| Crystal | Symmetry | Functional | Remark | Formation energy [eV/atom] | measured |
|---|---|---|---|---|---|
| Ti4Pd3Au | Pm | DFT (r2SCAN) | - | -0.50 | - |
| V6CrGe | P-3 | DFT (r2SCAN) | - | -0.18 | - |
| TeAsI | C2 | MS1 | doubtful: it includes the strain energy of another functional's geometry | -0.06 | - |
| PuSi3 | P4/mmm | DFT-LDA | doubtful: it includes the strain energy of another functional's geometry | -0.54 | - |
| Ti2PBi | P63/mmc | DFT (PBEsol) | - | -0.84 | - |
| Ni12Ag3Sn | P4/mmm | TM | doubtful: it includes the strain energy of another functional's geometry | 0.12 | - |
| CsLuCdTe3 | Cmcm | optB88-vdW | - | -1.11 | - |
| ZnPd2In | Fm-3m | WC | - | -0.52 | - |
| yttrium tantalate | P21 | DFT (r2SCAN) | doubtful: it includes the strain energy of another functional's geometry | -3.51 | YTaO4 (M' monoclinic, P2/c): formation enthalpy = -2067 kJ/mol (powder, 298 K, oxide melt solution calorimetry with literature oxide enthalpies) |
| Ag2Sb2MnS6 | C2/m | r²SCAN+rVV10 | - | -0.43 | - |
| Ga2SnTe | I-42d | PET-OMat-S (machine-learned potential) | - | -0.16 | - |
| Mo2Ru3 | I4/mmm | MACE-MPA-0 (machine-learned potential) | - | 0.27 | - |
| Mo3SSe5 | Cm | optB88-vdW | doubtful: it includes the strain energy of another functional's geometry | -0.71 | - |
| AlGa3S4Br4 | Cm | r²SCAN+D3(BJ) | - | -1.12 | - |
| CaIrAu | Imma | DFT (r2SCAN) | - | -0.53 | - |
| ordered VW0.5Mo0.5S4 | Imm2 | rev-vdW-DF2 | - | -1.02 | - |